Calculated properties

PET-OMAD-S (machine-learned potential) gives Sc6Ga2N [Fm-3m] a Voigt–Reuss–Hill shear modulus of 53.00 GPa, an E_Hill of 130.3 GPa, a C11 of 139.7 GPa, a C12 of 50.29 GPa, a C44 of 59.39 GPa and a ν_H of 0.229.

PET-MAD-S 1.6 (machine-learned potential) gives delta-AuSn [P63/mmc] a lowest zone-center optical phonon frequency (negative if imaginary) of 47.73 cm-1.

AM05 predicts that Hf2FeCu [Fm-3m] has a theoretical bandgap of 0.0 eV.

DFT-PBEsol predicts that Rb₂NbSeBr₅ [I4mm] has a theoretical bandgap of 1.0 eV.

TASK gives InGaAlN₃ [P3m1] (uniaxial strain ∥ [0001]: +1%) a theoretical bandgap of 1.7 eV.

DFT-PBEsol predicts that Mg2CdZnSe4 [P-4m2] has a static dielectric constant of 9.

DFT-r2SCAN predicts that Mg₄LaAl₃ [P4/mmm] has a volume per atom of 24 A^3/atom.

DFT-HSE06 gives K3ClBr2 [P-3m1] (at 1.5 GPa) a theoretical E_g (direct) of 5.949 eV.

DFT-r2SCAN predicts that Ga3BP4 [R3m] (+1% uniaxial strain along [0001]) has a strain energy of 1.191 meV/atom and a uniaxial tensile stress (negative in compression) of 2.106 GPa.

DFT (LDA) predicts that Mn₂YBiO₆ [R3] has a theoretical bandgap of 0.0 eV.

HSE12s gives AuAlO2 [P63/mmc] (on the lattice of AuRhO2) a theoretical E_g (direct) of 3.417 eV.

Experimentally, NbN (P-6m2) has a volume of 10.44 Å³/atom (diffraction). DFT (LDA) predicts that WC-type niobium nitride [P6̄m2] has a volume per atom of 11 A^3/atom.